LiAuH2 [R-3m], +1.5% uniaxial strain along [0001]
functional: r2SCAN
lattice parameter a: 3.194 angstrom
lattice parameter c: 14.52 angstrom
crystallographic density Dx: 8.001 g cm⁻³
mean nearest-neighbour (NN) spacing: 1.735 angstrom
shortest H–neighbor distance in the first coordination shell: 1.648 angstrom
maximum first-shell bond length around hydrogen: 1.648 angstrom

LaY2In3 [P4/mmm]
functional: PBEsol
lowest optical phonon frequency at Γ (imaginary shown as negative): 68.61 1/cm

BeZn3S4 [P-43m], +1.6% [001] uniaxial strain
functional: r2SCAN
crystallographic density Dx: 3.788 g cm⁻³
mean nearest-neighbour (NN) spacing: 2.217 angstrom
shortest S–neighbor distance in the first coordination shell: 2.150 angstrom
maximum first-shell bond length around sulfur: 2.329 angstrom
⟨ε⊥⟩: -0.555 %

Mg3ZnSTe3 [Pmm2]
functional: r2SCAN
mean interatomic distance between zinc and its 4 nearest neighbouring atoms: 2.650 angstrom

Hf2VS3Se3 [R3]
functional: r²SCAN+rVV10
remark: without LO-TO splitting
highest optical phonon frequency at Γ: 319 1/cm

Fr2K2Br3Cl [Pm]
functional: HSE06
enthalpy of mixing ΔH_mix from the R-3m end members FrKCl2 and FrKBr2: 3.139 meV per atom

CaGeIn4Se8 [R3m]
functional: HSE06
electronic density of states near the Fermi level (within about 0.4 eV): 0.113 states/eV per atom

Y2RuSi [P4/mmm]
functional: PBEsol
formation energy per atom: -0.46 eV atom⁻¹

TaB [Cmcm], ε_biax = +1.6% in the (001) plane
functional: PBEsol
atomic volume: 11.4 Å³/atom
experiment: unstrained TaB (Cmcm): volume 11.21 Å³/atom (diffraction)

MgLuNO [P4/mmm]
functional: TM
electron effective mass m*: 0.19 m0

TlHF2 [R-3m], +1% [0001] uniaxial strain
functional: vdW-DF3-opt2
E(ε) − E(0): 0.070 meV per atom
uniaxial stress (tension positive): 0.139 GPa

NaAuICl [R3m]
functional: PBEsol
static εr: 4.8

BaSrCa2Sn2 [Pmn2_1]
functional: PBEsol
B0: 31 GPa

MgTlO6Br [P312], with the lattice vectors of MgTlO6I
functional: HSE06
remark: without LO-TO splitting
highest optical phonon frequency at Γ: 652 1/cm

Be2HgZnTe4 [P3m1]
functional: MGGAC
electron effective mass m*: 0.52 m0

Mo3Si2 [P4/mbm], with the lattice vectors of Nb3Si2
functional: HSE06
remark: doubtful: the average over energy may be far from the value at the Fermi level itself, and can even change the other way
electronic density of states near the Fermi level (within about 0.2 eV): 0.507 states/eV per atom